According to r2SCAN, trigonal Zn₂Al (space group #164) has a volume of 15 Å³ per atom.
At the r2SCAN level, Y2Cu3Au (space group Imm2) shows a volume of 20 Å³ per atom.
According to r2SCAN, SrMg6Cu6 (space group Immm) has a volume of 17 Å³ per atom.
At the r2SCAN level, tetragonal MgTiAuIn (space group #99) shows a volume of 19 Å³ per atom.
At the r2SCAN level, orthorhombic Ta₄W₃Pt (space group #47) shows a volume of 17 Å³ per atom.
At the r2SCAN level, orthorhombic WRhPt₄ (space group #47) shows a volume of 15 Å³ per atom.
At the r2SCAN level, Ca2[B3O3(OH)6](OH)·3H2O (space group P-1) shows a volume of 8 Å³ per atom. In the lab, Ca2[B3O3(OH)6](OH)·3H2O (P-1) shows a volume of 8.11 Å³/atom (diffraction).
At the r2SCAN level, tetragonal BaCa₂Ag₂ (space group #139) shows a volume of 34 Å³ per atom.
According to r2SCAN, hexagonal BaZnSn (space group #194) has a volume of 32 Å³ per atom.
According to r2SCAN, monoclinic RaSc₂Si₃O₁₀ (space group #11) has a volume of 13 Å³ per atom.
According to r2SCAN+U, CeYbAl2O6 (space group Imm2) has a volume of 10 Å³ per atom.
According to r2SCAN, Ca4Pt2N (space group I4/mmm) has a volume of 23 Å³ per atom.
At the r2SCAN level, orthorhombic CaAuZn₂ (space group #63) shows a volume of 20 Å³ per atom.
According to r2SCAN+rVV10, Sr2InAlTe5 (space group Cmc21) has a volume of 33 Å³ per atom.
At the r2SCAN+rVV10 level, monoclinic C₂₀H₁₃NO₂ (space group #4) shows a volume of 10 Å³ per atom.
According to r2SCAN+rVV10, NaTl3U2Te6 (space group C2/m) has a volume of 35 Å³ per atom.